Calculations on PtCd8Hg7Se8S8 (P1, triclinic) with r2SCAN+rVV10 yield a largest atomic moment of 0.68 μB, a magnetisation of 0.00 T and a lead of parallel spins over the best other order of -15 meV per magnetic atom.
Calculations on Ag17Pt9As (R3m, rhombohedral) with r2SCAN yield a formation energy of -0.05 eV per atom.
With r2SCAN+rVV10, we obtain for Ba2IrO4 (I4/mmm) a bulk modulus of 134 GPa.
With r2SCAN+U, we obtain for V7RuBa24O40 (I-4m2, tetragonal) a density of 5.77 g/cm³.
With r2SCAN, we obtain for a (12-32) slab of WMn3O6 (R-3, rhombohedral) (remark: perhaps lowered by a distortion) a surface energy of 0.88 J/m².
With r2SCAN, we obtain for Pd2Pt8Zn (C2/m) a density of 18.48 g/cm³, an energy above competing phases of 9 meV/atom, a cohesive energy of 5.17 eV/atom and a states at Fermi level of 1.16 per eV per atom.
With HSE06, we obtain for post-perovskite PtCaO3 a calculated band gap of 3.10 eV.
With r2SCAN+rVV10, we obtain for Sc6Se2S (P-31m, trigonal) a shear modulus of 44 GPa and a Young's modulus of 110 GPa.
Calculations on LaIr2Ga3 (P6/mmm) with r2SCAN yield a bulk modulus of 141 GPa.
Calculations on AgPt8 (P-31m, trigonal) with r2SCAN yield a density of 19.94 g/cm³, an energy above competing phases of 36 meV/atom, a cohesive energy of 5.35 eV/atom and a states at Fermi level of 1.44 per eV per atom.
Calculations on beta-NbON with HSE06 yield a calculated least direct gap of 2.86 eV and a calculated band gap with spin-orbit coupling of 2.74 eV. As measured, NbON (P21/c) has a band gap of 2.1 eV (film) and an optical gap of 2.1 eV (at an unstated temperature, on a film).
With r2SCAN, we obtain for Ca2(O2)F2 (C2/m) a density of 3.18 g/cm³, an energy above competing phases of 5 meV/atom and a cohesive energy of 5.13 eV/atom.
With r2SCAN+U, we obtain for SrMn(SeO3)2 (P21/c) a net magnetic moment of 0.00 μB per atom.
Calculations on BeCaO2 (I-42d, tetragonal) with r2SCAN yield a volume of 10.1 Å³ per atom.
With r2SCAN, we obtain for Bi3TeO7 (C2221, orthorhombic) a formation energy of -1.15 eV per atom.
Calculations on Ca2MnFeO5 (Pnma) (transition: Néel) with HSE06 fit to orders yield a mean-field Néel temperature by the fit to orders in HSE06 of 577 K, a Curie-Weiss temperature by the fit to orders in HSE06 of -594 K, a magnon bandwidth by the fit to orders in HSE06 of 71 meV and a magnon speed by the fit to orders in HSE06 of 26.4 km/s.
With r2SCAN, we obtain for Ba3Si4P6 (P21/m, monoclinic) a density of 3.73 g/cm³, an energy above competing phases of -1 meV/atom and a cohesive energy of 4.29 eV/atom.
Calculations on a (10-10) slab of SrLiP (P63/mmc, hexagonal) with r2SCAN yield a surface energy of 0.69 J/m².
With PBEsol, we obtain for the (0001) surface of Zr3Ga3C5 (P63/mmc) a surface energy of 0.81 J/m².
With PBEsol, we obtain for Ag8Al7HfTe16 (I-4) (remark: the magnetic order is undecided) a net magnetic moment of 0.03 μB per atom.
With r2SCAN, we obtain for Ta2AlO6 (P42/mnm, tetragonal) a density of 8.36 g/cm³, an energy above competing phases of 34 meV/atom and a cohesive energy of 7.13 eV/atom.
With r2SCAN+U+rVV10, we obtain for MnGe2Se4 (C2/m, monoclinic) a volume of 26.0 Å³ per atom.
With r2SCAN+rVV10, we obtain for ordered MgSe0.5S0.5 (P3m1, trigonal) a bulk modulus of 55 GPa.
Calculations on a (122) slab of Mn3Mo3B4 (Amm2, orthorhombic) with RPBE yield an adsorption energy of whole N2 in RPBE of -0.27 eV.